DFT results

Pt2AgCu (P4mm); PBEsol; bulk modulus B_0 203 GPa
Cd3SSe2 (P3m1); LDA; volume per atom 26.3 Å3/atom
ordered Ga0.2Al0.8N (I-4); r2SCAN (remark: doubtful); hole conductivity effective mass (directional harmonic mean) 0.643 m0
chalcopyrite CuGaSe2; LDA; volume per atom 20.8 Å3/atom [experimental value: volume 21.76 Å³/atom (293 K, diffraction)]
Li2O (P42/mnm), biaxially strained by +3% in the (001) plane, cell otherwise fixed; WC; ΔE vs. the undeformed cell 7.156 meV per atom; ⟨σ_∥⟩ (tension positive) 3.864 GPa
TiNbO4 (I-4m2), +2% [001] uniaxial strain; HSE06; mean density of states in a window of roughly ±0.2 eV centred on E_F 0.137 states/eV per atom; spin polarisation of the electronic states near the Fermi level 67.58 %; largest atomic spin magnetic moment 0.640 Bohr magnetons; ΔE vs. the undeformed cell 1.957 meV per atom; uniaxial stress (+ tensile, − compressive) 2.538 GPa
Sc3Al (I4/mmm), in the Sc3Ga lattice; AM05; calculated band gap 0.00 eV
Al4N3P (P3m1), at 9 gigapascals; PBEsol; mean density of states in a window of roughly ±0.2 eV centred on E_F 0.108 states/eV per atom